DFT results

Crystal, Space group, System, Method, Remark, net magnetic moment μ [μ_B/atom], expt.
MnTiSb, No. 62, "(001) surface, t_film = 11.7 Å", r2SCAN, doubtful, 0.9, -
Co3Mn, No. 166, -, PBEsol, "doubtful: the cells may be in different spin or electronic states, so their differences needn't come from the stated change", 0.0, "Co0.75Mn0.25 (alloy, Fm-3m): saturation moment per atom 0.5 μB (magnetisation)"